crystal & space group & case & method & remark & result & expt. \\
\hline
ordered Sn0.5Si0.5O2 & P312 & -3% (0001) biaxial strain & PBEsol & - & volume per atom 18.6 A^3/atom & - \\
WTiSSe3 & C2/m & - & GFN1-xTB (tight binding) & - & density of states within about 0.4 eV of the Fermi energy 0.768 states/eV per atom & - \\
GeClI & Pnma & - & r2SCAN+rVV10 & - & volume per atom 30.2 A^3/atom & - \\
C8H10ClN3O & P-1 & - & PET-OMAD-S+D3(BJ) (machine-learned potential) & doubtful: it relaxed to a cell whose proportions differ from the given one's by over 8% & volume per atom 9.6 A^3/atom & volume 10.06 Å³/atom (150 K, diffraction) \\
C14H4I6N4 & P-1 & - & rVV10 & doubtful & conduction-band effective mass 4.59 m0 & - \\
intermetallic Nb2WCo5 & Imm2 & with the lattice vectors of Nb2WMo5 & HSE06 & - & computed E_gap 0.00 eV & - \\
intermetallic Nb3Mo13 & Amm2 & at 5 GPa & HISS & - & density of states within about 0.4 eV of the Fermi energy 0.401 states/eV per atom & - \\
CaMnO3 & Pm-3m & - & RPA@r2SCAN & not the ground state & formation enthalpy -2.44 eV/atom & CaMnO3 (Pnma): formation enthalpy -1238 kJ/mol (powder) \\
CsCdCO3H & P-6m2 & - & r²SCAN & - & conduction-band effective mass 0.36 m0 & - \\
SrAuGe3 & I4mm & - & PET-OMAD-S (machine-learned potential) & - & volume per atom 21.2 A^3/atom & - \\
intermetallic Gd3Pt2AuIn3 & P-62m & - & PBEsol & - & lowest zone-center optical phonon frequency (negative if imaginary) 69.09 cm-1 & - \\
W2SSe2Te & P3m1 & - & evGW0@r2SCAN & - & computed E_gap 1.19 eV & - \\
magnesium beryllium zinc oxide MgBeZn2O4 & I-42m & - & r²SCAN & - & volume per atom 10.4 A^3/atom & - \\
HfSiSe & P4/nmm & +2% biaxial strain in the (100) plane & r²SCAN & doubtful & strain-induced change in total energy 7.769 meV per atom & - \\
intermetallic Mo2Ru7Co3 & Pm & [100], [010] shear strain component = +6.75% & PBEsol & - & density of states within about 0.4 eV of the Fermi energy 0.938 states/eV per atom; spin polarization around the Fermi energy -0.50 %; maximum local spin moment 0.524 μ_B; strain-induced change in total energy 30.07 meV per atom; σ_shear 10.88 GPa & - \\
ordered In0.5Ga0.5As & P3m1 & +1.6% (10-10) biaxial strain & PET-MAD-S 1.6 (machine-learned potential) & - & strain-induced change in total energy 5.117 meV per atom; average in-plane normal stress (+ tensile, − compressive) 1.911 GPa & - \\
In6S2Te7 & C2/m & - & r²SCAN & - & formation enthalpy -0.43 eV/atom & - \\
β-InSe & - & - & LDA & - & lowest zone-center optical phonon frequency (negative if imaginary) 22.77 cm-1 & - \\
intermetallic MgZrHg & P4/nmm & with the lattice vectors of MgZrZn & HSE06 & - & computed E_gap 0.00 eV & - \\
tantalum selenide TaSe5 & Cmcm & - & HSE06+D3(BJ) & - & formation enthalpy -0.41 eV/atom & - \\
barium calcium niobium oxide Ba2CaNb3O9 & P-3m1 & - & r²SCAN & - & density of states within about 0.4 eV of the Fermi energy 0.247 states/eV per atom & - \\
intermetallic Fe3Ni2 & R-3m & - & EAM (force field) & - & Hill shear modulus 44.32 GPa; E_Hill 119.4 GPa; isotropic Poisson ratio (VRH) 0.347; longitudinal wave speed cL in a polycrystal 4.776 km/s; polycrystalline shear wave velocity 2.311 km/s; θD^el 343.6 K & Fe0.60Ni0.40 (alloy, Fm-3m): shear modulus 72 GPa (paramagnetic-state modulus) \\
GeH3Cl & Cmc21 & +2% biaxial strain in the (001) plane & LDA & - & reciprocal of the direction-averaged inverse hole effective mass 1.561 m0 & - \\
WO3 & P6/mmm & - & TM & - & computed E_gap 0.00 eV & WO3 (monoclinic): band gap 2.6 eV (approximate value) \\
Ag2HgGeSe4 & Pmn21 & on the lattice of Ag2HgSnSe4 & HSE06 & - & computed E_gap 0.52 eV & - \\
Nd2MnReGa2 & P-4m2 & - & PET-OMat-S (machine-learned potential) & - & incompressibility 69 GPa & - \\
Zr7Te & Fm-3m & - & MACE-MPA-0 (machine-learned potential) & - & formation enthalpy -0.18 eV/atom & - \\
gadolinium palladium boride GdPd3B & Pm-3m & - & PBEsol+SOC & - & density of states within about 0.2 eV of the Fermi energy 0.797 states/eV per atom; maximum local spin moment 6.730 μ_B; maximum absolute m_orb over all atomic sites 0.085 μ_B & - \\
Pd8Ag & I4/mmm & - & EAM (force field) & without LO-TO splitting & highest phonon wavenumber at q = 0 (without LO–TO splitting) 185 cm-1 & - \\
lanthanum aluminum oxide La2AlO2 & I4/mmm & - & r²SCAN & - & formation enthalpy -2.42 eV/atom & - \\
intermetallic Fe2MnNi & Fm-3m & - & SevenNet-l3i5 (machine-learned potential) & - & c11 147.6 GPa; c12 172.4 GPa; c44 149.1 GPa & - \\
intermetallic Sr3Pd3Ga2Sn & Amm2 & - & mBEEF & - & density of states within about 0.4 eV of the Fermi energy 0.445 states/eV per atom & - \\